Computed values

[SevenNet-l3i5 (machine-learned potential)] HfZrNbN3 (space group I4mm), +1.6% biaxial strain in the (001) plane: cell volume per atom = 11.9 A^3/atom
[DFT-PBEsol] Co2Ni3Si10 (space group R-3m): average DOS within approximately ±0.4 eV of the Fermi level = 0.187 states/eV per atom
[DFT-r2SCAN] monoclinic K2SnGeCl6 (space group Pm), (100) plane strained biaxially by -1.5%: longest Cl bond length in the first coordination shell = 2.562 Å
[PET-OMAD-S+D3(BJ) (machine-learned potential)] orthorhombic SnO2 (space group Fddd): cell volume per atom = 22.4 A^3/atom [experimental value: SnO2 (P42/mnm): volume 11.92 Å³/atom (diffraction)]
[DFT-PBEsol] TaIrV (space group Pnma): lowest zone-center optical phonon frequency (negative if imaginary) = 70.89 cm⁻¹
[DFT-PBE] monoclinic GeSi3 (space group Cm), under uniaxial strain of -2% in the [001] direction: directionally averaged hole effective mass (harmonic mean) = 0.267 m_e, strain energy per atom = 3.286 meV/atom, σ (uniaxial, tension positive) = -2.326 GPa
[DFT-r2SCAN] orthorhombic ZrMoTi2Si4 (space group Pmm2): heat of formation = -0.42 eV per atom
[DFT-PBEsol] tetragonal SrPbTi2O6 (space group P4/mmm): electron band mass = 0.60 m_e
[PET-OMAD-S+D3(BJ) (machine-learned potential)] La2TaSbO8 (space group Cm), -1% biaxial strain in the (010) plane: cell volume per atom = 13.6 A^3/atom
[MACE-MPA-0 (machine-learned potential)] cubic Nb6ZnSn (space group Pm-3): heat of formation = -0.07 eV per atom
[DFT-PBEsol] tetragonal BaCaRuO4 (space group I4mm), (001) plane strained biaxially by -3%: calculated VBM–CBM gap = 0.00 eV
[PBE+D3(BJ)] hexagonal WMo3S8 (space group P-6m2), (0001) plane strained biaxially by +2%: calculated VBM–CBM gap = 0.63 eV